Simulation summary

TiSc₂SrO₆ [R32, No. 155] by r2SCAN → volume 12.7 Å³ per atom
Mo₃WS₆Se₂ [Pm, No. 6], -1% uniaxial strain along [010] by GLLB-SC → theoretical smallest direct gap 1.818 eV
ilmenite-type MnSnO3 [R-3] by LDA+U → net moment 0.00 μB per atom
AlB2P2Sb [P3m1], at 10 GPa by PBE+D3(BJ) → lowest optical phonon at the zone centre (negative if imaginary) 84.85 cm⁻¹
Y₂Mg₃As₄ [P4̄3m, No. 215], -0.75% biaxial strain in the (001) plane by LDA → hole mass (harmonic mean over directions) 0.430 m_e, energy relative to the unstrained cell 0.846 meV/atom, mean in-plane stress, positive in tension -0.666 GPa
Al₂PAs [R3m, No. 160], +2.4% biaxial strain in the (0001) plane, other dimensions held by PBEsol → lowest optical phonon at the zone centre (negative if imaginary) 89.83 cm⁻¹, mean electronic relative permittivity 9.111
CuO2 [Fd-3m], +1% biaxial strain in the (001) plane by PBE → net moment 0.33 μB per atom
Ge₂Ga₂O₅ [P3̄m1, No. 164] by rev-vdW-DF2 → volume 11.9 Å³ per atom
zinc-blende SiGe, -1.6% biaxial strain in the (110) plane by Tersoff (force field) (remark: without LO-TO splitting) → top optical phonon 464 cm⁻¹ [experimental value: Si0.5Ge0.5 (diamond-type random alloy, Fd-3m): highest zone-centre phonon 490 cm⁻¹ (film, 300 K, Raman scattering)]
Ba2ZrTiO6 [P4/mmm] by PBEsol → energy of formation -3.29 eV per atom
AlSc₃B₂N₆ [Amm2, No. 38], on the lattice of Ga3AlB2N6 by vdW-DF (remark: doubtful) → density of states within about 0.4 eV of the Fermi level 0.122 states/eV per atom
ZnCdGe₂O₆ [R3, No. 146] by WC → theoretical band gap 1.91 eV
Nb₂V₂Zn₂O₉ [P3̄c1, No. 165] by PBE+U → largest spin moment on one atom 2.580 μB
Ni₂FeMn [C2/m, No. 12] by AM05 (remark: not the ground state) → density of states within about 0.2 eV of the Fermi level 1.565 states/eV per atom, mean Fermi velocity 2.132 10⁵ m/s, spin polarisation near the Fermi level 7.24 %, largest spin moment on one atom 2.152 μB
TiMo3N2 [Imm2] by PET-MAD-S 1.6 (machine-learned potential) → volume 11.9 Å³ per atom
RbCsH₂ [R3̄m, No. 166] by PET-MAD-S 1.6 (machine-learned potential) → bulk modulus 11 GPa